## rock-salt europium(II) telluride
revPBE results
remark: without LO-TO splitting
top optical phonon: 101 cm-1
experiment: EuTe (Fm-3m): highest zone-centre phonon = 109.5 cm⁻¹ (film, 5 K, far-infrared transmission)

## lutetium nickel borocarbide in #139
DFT-LDA results
elastic constant C33: 347 GPa
elastic constant C44: 61.7 GPa
elastic constant C66: 164 GPa
experiment: C33 = 306.8 GPa (77 K, ultrasonic phase method), C44 = 59.7 GPa (77 K, ultrasonic phase method), C66 = 157.1 GPa (77 K, ultrasonic phase method)